Computed values

| compound | space group | system | experiment | functional | mean atomic volume [Å³ per atom] |
|---|---|---|---|---|---|
| Hf2PdSb3 | P-4m2 | - | - | r2SCAN meta-GGA | 22.1 |
| Zr3Ni | P4/mmm | - | - | rev-vdW-DF2 | 19.3 |
| CeCoSiGe2 | I4mm | - | - | HSE06 hybrid DFT | 16.8 |
| InGaTe2 | P3m1 | - | - | DFT-LDA | 31.6 |
| In2S3 (indium(III) sulfide) | C2/c | - | In2S3 (R-3c): volume 21.83 Å³/atom (diffraction) | PET-OMat-S+D3(BJ) (machine-learned potential) | 22.6 |
| BAl3P2As2 | Pmm2 | - | - | r2SCAN meta-GGA | 19.3 |
| WRu5 | P-62m | - | - | r2SCAN+rVV10 | 13.8 |
| PdAuSn4 | P4/mmm | - | - | HSE06 hybrid DFT | 23.9 |
| AcSCl | F-43m | (111)-plane biaxial strain: +1% | - | HSE06 hybrid DFT | 29.3 |
| HfPt2S5Se | P3m1 | - | - | HSE06+D3(BJ) | 18.8 |
| Rb2HfBr4I2 | C2/m | - | - | GGA-PBEsol | 36.4 |
| BaRhZn2 | R3m | - | - | PET-MAD-S 1.6 (machine-learned potential) | 23.5 |